With DFT-PBEsol, we obtain for Pt substituting for Au in eta-AuSn4 [Ccce] (25% Pt) a cell parameter a of 6.551 angstrom, a b of 11.58 angstrom, a unit-cell edge length c of 6.464 angstrom, a mean distance between the dopant and its 8 nearest neighbours of 2.796 angstrom and a ΔV/V (per-atom volumes) of -1.252 %.
Calculations on a P-on-S substitution in VSSe [P6_3mc, #186] (1 out of 8) with PBE+D3(BJ) yield a cell parameter a of 3.208 angstrom, a unit-cell edge length c of 11.75 angstrom, a mean distance between the dopant and its 3 nearest neighbours of 2.341 angstrom and a ΔV/V (per-atom volumes) of -0.624 %.
Calculations on a La-on-Hf substitution in t-hafnia (+0.75% (001) epitaxial strain, dopant fraction 1/8) with DFT-PBE yield a cell parameter a of 3.616 angstrom, a unit-cell edge length c of 5.463 angstrom, a mean distance between the dopant and its 4 nearest neighbours of 2.405 angstrom and a ΔV/V (per-atom volumes) of 4.790 %.
With DFT-PBE, we obtain for Ge substituting for Sb (site 1 of 2) in Al6Sb4AsP [P2] (1 in 8) a cell parameter a of 5.952 angstrom, a b of 5.954 angstrom, a unit-cell edge length c of 9.563 angstrom, a mean distance between the dopant and its 4 nearest neighbours of 2.490 angstrom and a ΔV/V (per-atom volumes) of -1.846 %.
With DFT-PBEsol, we obtain for ordered HfVGe0.5Si0.5 [P4mm, #99] a cell parameter a of 3.640 angstrom and a unit-cell edge length c of 7.156 angstrom.
With DFT-r2SCAN, we obtain for a Ti-on-Nb substitution (site 2 of 3) in TaNb5N6 [P-6m2, #187] (20% Ti substitution) a cell parameter a of 2.943 angstrom, a unit-cell edge length c of 17.08 angstrom, a mean distance between the dopant and its 6 nearest neighbours of 2.187 angstrom and a ΔV/V (per-atom volumes) of -1.628 %.
With DFT-PBEsol, we obtain for MnCoP [Pnma, #62] a cell parameter a of 5.773 angstrom, a b of 3.413 angstrom, a unit-cell edge length c of 6.596 angstrom, a theoretical density of 7.403 g/cm³, a ⟨d_NN⟩ of 2.230 angstrom and a mean nearest-neighbour (NN) distance of manganese for a coordination number of 13 of 2.599 angstrom. In experiments on it, a = 5.937, b = 3.5, c = 6.716 Å (diffraction, on the paper's own axes).
With DFT-PBE, we obtain for cinnabar mercury telluride a cell parameter a of 4.739 angstrom and a unit-cell edge length c of 10.42 angstrom.
With DFT-r2SCAN, we obtain for ordered InP0.4As0.2Sb0.4 [Cm, #8] a cell parameter a of 22.77 angstrom, a b of 4.386 angstrom, a unit-cell edge length c of 6.203 angstrom, a theoretical density of 5.318 g/cm³, a ⟨d_NN⟩ of 2.629 angstrom and an angle between the a and c axes of the conventional cell of 105.8 °.
Calculations on a Cl-on-S substitution in sodium chromium disulfide [R-3m, #166] (-3% (0001) epitaxial strain, dopant fraction 1/14) with DFT-PBEsol yield a cell parameter a of 3.431 angstrom, a unit-cell edge length c of 19.70 angstrom, a mean distance between the dopant and its 3 nearest neighbours of 2.506 angstrom and a ΔV/V (per-atom volumes) of -0.091 %.
With DFT-r2SCAN, we obtain for a C-on-N substitution (next to 3 Al and 1 In) in InAl2N2P [P3m1, #156] (25% C substitution) a cell parameter a of 3.457 angstrom, a unit-cell edge length c of 8.934 angstrom, a mean distance between the dopant and its 4 nearest neighbours of 2.086 angstrom and a ΔV/V (per-atom volumes) of 1.200 %.
Calculations on InAl2AsBi2 [Cm] with DFT-r2SCAN yield a cell parameter a of 14.66 angstrom, a b of 4.405 angstrom, a unit-cell edge length c of 6.259 angstrom, a theoretical density of 5.993 g/cm³, a ⟨d_NN⟩ of 2.604 angstrom and an angle between the a and c axes of the conventional cell of 114.9 °.
With PBE+D3(BJ), we obtain for a Br-on-S substitution in PtSSe [P-3m1, #164] (1 out of 8) a cell parameter a of 3.689 angstrom, a unit-cell edge length c of 9.689 angstrom, a mean distance between the dopant and its 3 nearest neighbours of 2.632 angstrom and a ΔV/V (per-atom volumes) of 2.696 %.
With DFT-PBE, we obtain for a Sn-on-Ga substitution (site 2 of 2) in ordered Ga0.75Al0.25P [Amm2, #38] (1 out of 12) a cell parameter a of 3.958 angstrom, a b of 7.818 angstrom, a unit-cell edge length c of 11.01 angstrom, a mean distance between the dopant and its 4 nearest neighbours of 2.570 angstrom and a ΔV/V (per-atom volumes) of 1.961 %.
Calculations on Co substituting for Ni (next to 1 Ag, 3 Cu, 6 Ni and 4 Sn) in Ni4AgCuSn2 [R-3m] (under +1.6% of biaxial strain in the (0001) plane ({111} on the underlying cubic axes), 25% Co) with DFT-PBE yield a cell parameter a of 4.370 angstrom, a unit-cell edge length c of 20.98 angstrom, a mean distance between the dopant and its 14 nearest neighbours of 2.813 angstrom and a ΔV/V (per-atom volumes) of -0.002 %.
Calculations on a Cl-on-S substitution in ordered AlSe0.75S0.25 [P3m1, #156] (1 out of 4) with PBE+D3(BJ) yield a cell parameter a of 3.692 angstrom, a unit-cell edge length c of 16.12 angstrom, a mean distance between the dopant and its 3 nearest neighbours of 2.608 angstrom and a ΔV/V (per-atom volumes) of 0.385 %.